Calculated properties

Ni3Al (Fm-3m, cubic); GGA-PBE; density of states within about 0.4 eV of the Fermi energy: 0.941 states/eV per atom
InGaS3 (R3c, rhombohedral); HSE; calculated maximum bandgap in the neighbourhood of the Fermi energy: 1.360 eV; calculated energy gap between occupied and unoccupied states: 1.360 eV [measured: InGaS3 (P61): band gap = 2.73 eV (imaging spectroscopic ellipsometry)]
Sc2PtZn, (110) film, about 9 Å thick, with Mg for the outermost Sc; GGA-PBEsol; density of states within about 0.2 eV of the Fermi energy: 0.521 states/eV per atom
FePt (R-3m); PET-OMat-S (machine-learned potential); formation energy: -0.13 eV/atom [measured: FePt (P4/mmm): formation enthalpy = -45.9 kJ/mol (give or take 0.02)]
δ-AuSn (P63/mmc, hexagonal); DFT-LDA (remark: doubtful); density of states within about 0.4 eV of the Fermi energy: 0.309 states/eV per atom
AuCuSn2 (Pnnm, orthorhombic); GGA-PBEsol; density of states within about 0.2 eV of the Fermi energy: 0.324 states/eV per atom
GeTi3O8 (R3m, rhombohedral); GGA-PBEsol; formation energy: -2.71 eV/atom
TiBrCl (P4/nmm), neutral Cl vacancy, 24-atom cell, from the pure elements; DFT-LDA; formation energy E_f: 3.54 eV
MgScPtSi (10-10) surface (P63mc, hexagonal), 7.5 Å film; GGA-PBEsol; density of states within about 0.2 eV of the Fermi energy: 0.447 states/eV per atom
ordered Ga0.4Al0.6P0.4As0.6 (100) surface (Imm2, orthorhombic), 6.0 Å film; HSE06@PBE; ionization energy: 5.79 eV
CdI2-type HfS2, neutral Hf self-interstitial, under -3% of biaxial strain in the (0001) plane, 27-atom cell, Hf-rich; vdW-DF2 (remark: doubtful: it includes the strain energy of another functional's geometry); formation energy E_f: -0.06 eV
InGa2P2As (010) surface (Imm2, orthorhombic), 8.0 Å film; PBEsol+D3(BJ); ionization energy: 4.97 eV